Simulation summary

We ran PET-OMAD-S (machine-learned potential) on tetragonal CdMgTe2 (space group I-42d, no. 122) and found that its cell volume per atom is 33.8 Å3/atom. When CaLaBiTe (space group R3m) is calculated with MVS, the electron effective mass m* is 0.32 mₑ. We ran PET-OMat-S (machine-learned potential) on trigonal Cs5RbP2 (space group P3m1, no. 156) (remark: without LO-TO splitting) and found that its top zone-centre optical mode is 135 cm-1. When tetragonal SnCr2 (space group I4/mmm, no. 139) is calculated with DFT (LDA), the minimum optical phonon frequency ω_min at the Γ point (imaginary modes negative) is 171.3 cm-1. We ran mTASK on rhombohedral SnMnNa2I6 (space group R3, no. 146) and found that its total magnetic moment per atom is 0.50 Bohr magnetons per atom. We ran DFT-PBEsol on orthorhombic AlGaP2 (space group Pmm2, no. 25) (remark: without LO-TO splitting) and found that its top zone-centre optical mode is 448 cm-1. When tetragonal AgZrGe2 (space group P4/nmm, no. 129) is calculated with DFT-r2SCAN (remark: without LO-TO splitting), the top zone-centre optical mode is 220 cm-1. We ran Hartree-Fock on tetragonal GaZn2CuTe4 (space group I-42m, no. 121) ((100)-plane biaxial strain: +0.8%) and found that its minimum optical phonon frequency ω_min at the Γ point (imaginary modes negative) is 59.36 cm-1. When In3GaTe4 (space group R3m) is calculated with rev-vdW-DF2 (remark: doubtful: the gap is so narrow that the bands may be crossed or inverted), the calculated minimum direct energy gap is 0.117 eV. When ZnPt2In (space group Pmm2) (on the lattice of MgPt2In) is calculated with DFT-r2SCAN, the electronic density of states near the Fermi level (within about 0.2 eV) is 0.272 states/eV per atom and the Fermi-surface average of vF is 10.89 10⁵ m/s. When monoclinic Ga2HgS2Se2 (space group C2, no. 5) (under 3 GPa pressure) is calculated with DFT-r2SCAN, the a-axis length is 7.793 Å, the lattice parameter b is 10.35 Å, the length of lattice vector c is 5.526 Å, the crystallographic density Dx is 5.803 g/cm³, the nearest-neighbor distance averaged over all atoms is 2.345 Å and the longest center-to-vertex distance in the Ga coordination polyhedron is 2.393 Å. When monoclinic Ni2AlCo2 (space group C2/m, no. 12) is calculated with SevenNet-0 (machine-learned potential), the formation enthalpy is -0.26 eV per atom. We ran DFT-PBEsol on tetragonal AlNi2AgO4 (space group I-42m, no. 121) (remark: doubtful: the cells may differ in a second way, such as a distortion that only some of them made, so their differences needn't come from the stated change; without LO-TO splitting) and found that its top zone-centre optical mode is 710 cm-1. When LaNiO2 (space group P4/mmm) (-1% biaxial strain in the (100) plane) is calculated with LDA (VWN), the electronic density of states near the Fermi level (within about 0.2 eV) is 0.308 states/eV per atom, the Fermi-surface average of vF is 4.893 10⁵ m/s and the largest local spin magnetic moment μ_spin is 0.000 Bohr magnetons. Experimentally, unstrained TiNiO3 (R-3) has a saturation moment per atom of 0.446 μB (in a saturating field, 1.5 K, pulsed-field magnetisation). We ran SCAN+rVV10 on ilmenite-type TiNiO3 (under uniaxial strain of -1.5% in the [0001] direction, other dimensions fixed) (remark: not the ground state) and found that its total magnetic moment per atom is 0.40 Bohr magnetons per atom. We ran WC on tetragonal Sn2Rh (space group I4/mcm, no. 140) ((110)-plane biaxial strain: +3%) and found that its electronic density of states near the Fermi level (within about 0.2 eV) is 0.449 states/eV per atom, its strain energy per atom is 20.95 meV/atom and its average in-plane stress (σxx + σyy)/2 (tensile > 0) is 5.273 GPa.